compound; space group; system; functional; remark; result; experiment
Sn2TiHfC4; P3m1; -3% biaxial (11-20) strain at constant perpendicular cell length; GW (G0W0@r²SCAN); -; calculated VBM–CBM gap 1.78 eV; -
Tl2Ag2S3Se; C2; -; r2SCAN; without LO-TO splitting; highest phonon wavenumber at q = 0 (without LO–TO splitting) 268 cm^-1; -
RhCdTlBr6; P312; -; r2SCAN; -; calculated VBM–CBM gap 1.67 eV; -
W2V5Hf; I4/mmm; -; PET-MAD-S 1.6 (machine-learned potential); -; lowest zone-center optical phonon frequency (negative if imaginary) 116.4 cm^-1; -
AuLaPbSeTe2; Cmcm; -; PET-OMAD-S (machine-learned potential); -; average volume per atom 28.4 Å3/atom; -
SnScAl2; P4/mmm; -; r2SCAN; doubtful; mean Fermi velocity ⟨v_F⟩ 6.368 10⁵ m/s; -
MgTeO4; I-4; in the unit cell of MgSeO4; r2SCAN; -; lowest zone-center optical phonon frequency (negative if imaginary) 123.2 cm^-1; -
InGaAlBP4; I-4; -; HISS+SOC; doubtful: it includes the strain energy of another functional's geometry; alloy formation enthalpy from the I-42m parent compounds Ga2AlBP4 and In2AlBP4 5.663 meV atom⁻¹; -
GeGaAsTe; P3m1; -; rev-vdW-DF2; -; K_0 33 GPa; -
IrNaSe2; R3m; -; PBEsol; -; enthalpy of formation -0.57 eV atom⁻¹; -
Pd5Pt; Cmmm; -; r2SCAN; without LO-TO splitting; highest phonon wavenumber at q = 0 (without LO–TO splitting) 216 cm^-1; -
Mg2CaEu3; P4/mmm; -; r2SCAN; -; "D(E) averaged from about 0.4 eV below to about 0.4 eV above E_F 2.381 states/eV per atom; near-E_F spin polarization 63.46 %; maximum spin magnetic moment on a single atom 7.136 μB"; -
MoNb2TaP4; Pmm2; -; r2SCAN; -; D(E) averaged from about 0.2 eV below to about 0.2 eV above E_F 0.314 states/eV per atom; -
tantalum pentoxide; Pmmn; -3% (001) biaxial strain; PBEsol; -; average volume per atom 13.3 Å3/atom; unstrained Ta2O5 (Pmmm): volume 12.73 Å³/atom (diffraction)
MnHf3O; Pm-3m; -; AM05; -; "D(E) averaged from about 0.2 eV below to about 0.2 eV above E_F 0.618 states/eV per atom; near-E_F spin polarization -13.75 %; Hill shear modulus 88.22 GPa; Young's modulus E in the Hill approximation 222.7 GPa; C11 293.0 GPa; C12 87.71 GPa"; -
TiTaSi4; C2/m; -; SG4; -; average volume per atom 14.2 Å3/atom; -